FeTa35N18 [No. 8] by DFT-r2SCAN → magnetic moment 0.0 μB/atom
sodium yttrium sulfide (NaYS2) [No. 166], (10-14) surface plane by DFT-r2SCAN → surface energy 0.5 J/m2
Pd4InAl [Pmc21] by RPBE → adsorption energy of H by RPBE -0.14 eV
BiIn3O6 [Ia-3] by DFT-r2SCAN → volume 14 Å³/atom
Cs8Hf2Zr2Ti11GeO35Te [No. 1] by r2SCANh → volume 18 Å³/atom
Li2YAu4 [I4/mmm], (110) surface, slab: large by DFT-r2SCAN → adsorption energy of H by r2SCAN -0.06 eV, adsorption energy of S by r2SCAN -1.90 eV, adsorption energy of H less that of S by r2SCAN 1.84 eV
Mg3Cu2 [No. 136] by DFT-r2SCAN → formation energy -0.1 eV/atom
Mg2TiSnO6 [No. 148] by DFT-r2SCAN → formation energy -2.8 eV/atom
SrCa3Cu4N4 [No. 44] by DFT-r2SCAN → density 4.30 g/cm³, energy above competing phases 18 meV/atom, cohesive energy 4.18 eV/atom
ZrIr2SnSb2 [No. 115] by r2SCAN+rVV10 → magnetic moment 0.0 μB/atom
La3Si2 [No. 148] by DFT-r2SCAN → volume 30 Å³/atom
CaCu2TiO4 [No. 15] by DFT-HSE06 → calculated band gap 3.1 eV
Li9Co8Al19 [P-31m], compare: mixture by DFT-PBEsol → volume in PBEsol 12.55 Å³ per atom, formation energy in PBEsol -0.356 eV per atom
Pd3PtAs8 [No. 4] by r2SCAN+rVV10 → shear modulus 69 GPa, Young's modulus 177 GPa
MgZn4O5 [Pna21], (120) surface by DFT-r2SCAN → surface energy 1.2 J/m2
rhombohedral perovskite potassium niobate by DFT-HSE06 → magnetic moment 0.0 μB/atom
Lu6Os6Ga16Si [No. 225] by MS2 → volume 17 Å³/atom
ScHfCuAl3 [No. 160] by DFT-r2SCAN → root-mean-square Fermi velocity 4.16 10⁵ m/s, plasma frequency along a 4.11 eV, plasma frequency along b 4.11 eV, plasma frequency along c 4.24 eV
Hf4Ge2N3 [No. 164] by DFT-r2SCAN → shear modulus 111 GPa, Young's modulus 277 GPa
TlBa2AlS4 [No. 62] by r2SCAN+rVV10 → magnetic moment 0.0 μB/atom
Cu24Ge7Te [No. 44] by DFT-r2SCAN → shear modulus 45 GPa, Young's modulus 122 GPa
Ag3TaF8 [P1] by r2SCAN+rVV10 → density 7.01 g/cm³, energy above competing phases -28 meV/atom, cohesive energy 4.45 eV/atom
CsGdI4 [No. 57] by an estimate of Ce³⁺'s light (PBEsol ΔSCF and a learned potential's force constants, scaled to measurement) → estimated energy of Ce³⁺'s 5d-4f emission 3.08 eV
Ti19N20 [No. 2] by DFT-r2SCAN → bulk modulus 285 GPa